DFT results

Crystal & Space group & Functional & Remark & net magnetic moment μ [μB per atom] & observed \\
\hline
tetragonal SrFe2P2 & I4/mmm, tetragonal & GGA-PBE & - & 0.00 & - \\
monoclinic Mn5FeC3 & P21, monoclinic & r²SCAN & - & 1.70 & - \\
CsCrF4 & P-62m & r²SCAN & - & 0.00 & - \\
B19 TiPt & - & GGA-PBE & - & 0.00 & - \\
monoclinic LaInBr4 & P2/c, monoclinic & optB86b-vdW & - & 0.00 & - \\
RuTcI6 & P-31m & r2SCAN+rVV10 & - & 0.00 & - \\
hexagonal GdHg3 & P63/mmc, hexagonal & r²SCAN & - & 0.00 & - \\
monoclinic LiGeTaO5 & Cc, monoclinic & r²SCAN & - & 0.00 & - \\
rhombohedral potassium lanthanum fluoride & R-3m, rhombohedral & r²SCAN & - & 0.00 & - \\
triclinic Hf7O8N4 & P-1, triclinic & GGA-PBE & - & 0.00 & - \\
orthorhombic Ac2MgSe4 & Pnma, orthorhombic & HSE & - & 0.00 & - \\
HfOsGe & Pnma & GGA-PBE & - & 0.00 & - \\
K2TcBr6 & Fm-3m & r2SCAN+rVV10 & - & 0.00 & - \\
cubic V3Te & Pm-3n, cubic & GGA-PBEsol & - & 0.00 & - \\
Ca2MnFeO5 & Pmc21 & r²SCAN & - & 0.00 & - \\
hexagonal CoPt3 & P63/mmc, hexagonal & GGA-PBE & - & 0.76 & Co0.25Pt0.75 (Pm-3m): saturation moment per atom = 0.61 μB \\
triclinic As2S & P-1, triclinic & r2SCAN+rVV10 & - & 0.00 & - \\
tetragonal Si2O3(SO4) & P41212, tetragonal & HSE & - & 0.00 & - \\
cubic Li3MgHg4 & Im-3m, cubic & r²SCAN & - & 0.00 & - \\
CaFe4Au3O12 & Im-3 & r²SCAN & - & 0.00 & - \\
monoclinic FeCrS3 & C2/m, monoclinic & r²SCAN & - & 0.00 & - \\
half-Heusler TaPtGa & - & r²SCAN & - & 0.00 & - \\
rhombohedral Eu4N3Cl & R-3m, rhombohedral & r²SCAN & the magnetic order is undecided & 3.25 & - \\
rhombohedral ordered Na0.2Li0.8F & R-3m, rhombohedral & HSE & - & 0.00 & - \\
orthorhombic PrRe2Si2 & Imma, orthorhombic & GGA-PBE & 4f moments left out & 0.00 & - \\
NpRhIn5 & P4/mmm & r²SCAN & - & 0.00 & - \\
elpasolite Rb2NaLuF6 & - & r2SCAN+rVV10 & - & 0.00 & - \\
GaSe & P63mc & GGA-PBE & - & 0.00 & - \\
orthorhombic CsAgO2 & Cmcm, orthorhombic & r²SCAN & - & 0.00 & - \\
tetragonal Ca7Sb3ON & I4mm, tetragonal & r2SCAN+rVV10 & - & 0.00 & - \\
CsLiWO4 & I-4 & r²SCAN & - & 0.00 & - \\
rhombohedral calcium titanate & R-3, rhombohedral & GGA-PBE & - & 0.00 & - \\